First-principles data

Q: What does r²SCAN give for uranium cobalt carbide (UCoC₂) (space group P4/nmm, tetragonal)?
A: The mean linear thermal expansion coefficient at 300 K within the full quasi-harmonic approximation (r2SCAN) is 10.5 10⁻⁶/K and the percentage of the positive CTE contribution offset by negative-Grüneisen modes at 300 K (r2SCAN) is 0.00 %.

Task: estimate the r²SCAN result for a (100) slab of TiNiSi-type MnCoGe.
Answer: electron work function 4.0 eV

Task: estimate the r2SCAN+rVV10 result for 2H-NbTe2 (space group P63/mmc).
Answer: volume 27 Å³ per atom
Experiment gives NbTe2 (C2/m) a volume of 26.20 Å³/atom (diffraction).

Q: What does r2SCAN+rVV10 give for AlSiHSe (space group P-3m1)?
A: The ρ_calc is 2.69 g/cm3, the ΔE vs. competing phases is 64 meV atom⁻¹ and the E_coh is 3.78 eV/atom.